First-principles data

Formula, Space group, System, Theory, Remark, Result, measured
Sb2SeO6, Ccce, -, LDA, doubtful: it includes the strain energy of another functional's geometry, formation energy from the elements -1.2 eV per atom, -
KYZnCl6, "P312, trigonal", -, PBEsol, -, elastic constant C33 15.15 GPa; elastic constant C44 7.10 GPa; ν (Hill average) 0.322; longitudinal wave speed cL in a polycrystal 3.186 km/s; polycrystalline shear wave velocity 1.634 km/s; θD from elastic constants 178.3 K, -
Ag2PbSSe2, "Cmc21, orthorhombic", -, r2SCAN, doubtful: the gap is so narrow that the bands may be crossed or inverted, calculated direct band gap 0.040 eV, -
Sr2Ni4Si3, I-4m2, -, PBEsol, -, calculated bandgap 0.0 eV, -
Mg2Ni3As, R-3m, -, PET-OMat-S (machine-learned potential), -, elastic constant C44 52.53 GPa; ν (Hill average) 0.281; longitudinal wave speed cL in a polycrystal 5.704 km/s; polycrystalline shear wave velocity 3.148 km/s; θD from elastic constants 435.6 K, -
Ca2Cu2BiSb, "P-4m2, tetragonal", -, PBEsol, -, elastic constant C33 116.8 GPa; elastic constant C44 32.82 GPa; ν (Hill average) 0.242; longitudinal wave speed cL in a polycrystal 4.067 km/s; polycrystalline shear wave velocity 2.373 km/s; θD from elastic constants 275.9 K, -
CaCrF6, "R-3, rhombohedral", -, r²SCAN-L, -, total magnetic moment per atom 0.2 μB/atom, -
In8As3Sb5, "C222, orthorhombic", -, MS0, -, density of electronic states g(E) within roughly 0.4 eV on either side of the Fermi level 0.413 states/eV per atom, -
YLuCd2P2O2, "P2/m, monoclinic", -, r2SCAN, -, "calculated density 6.684 g cm⁻³; mean NN distance 2.347 angstrom; lattice parameter a 6.955 angstrom; lattice constant b 4.015 angstrom; lattice parameter c 10.62 angstrom; ∠(a, c) of the conventional cell 102.6 deg", -
strontium hafnium sulfide (SrHfS3), "I4/mcm, tetragonal", -, PBEsol, doubtful, static relative permittivity 60, -
Cr2MoMnO8, Cm, -, r2SCAN, -, mean atomic volume 12 Å3/atom, -
cadmium(II) telluride (CdTe), "P42/mnm, tetragonal", [001]–[110] shear strain: +1.12%, DD-RSH-CAM, -, calculated bandgap 1.7 eV, unstrained CdTe (phase not stated): band gap = 1.5 eV (unstressed)
Fe3Sn2, "R-3m, rhombohedral", at p = 6 GPa, PBEsol, -, total magnetic moment per atom 1.2 μB/atom, "Fe3Sn2 (R-3m): net moment = 1.26 μB/atom (roughly, at 5 K, by magnetometry, on a single crystal)"
Ta3Co, "Cmcm, orthorhombic", -, PBEsol, -, softest optical mode frequency at q = 0 (negative if unstable) 54.20 1/cm, -
SnZn4Se5, I4/mmm, -, GAM, -, density of electronic states g(E) within roughly 0.2 eV on either side of the Fermi level 0.189 states/eV per atom, -
VSnPt2S8, "P3m1, trigonal", -, optPBE-vdW, -, total magnetic moment per atom 0.1 μB/atom, -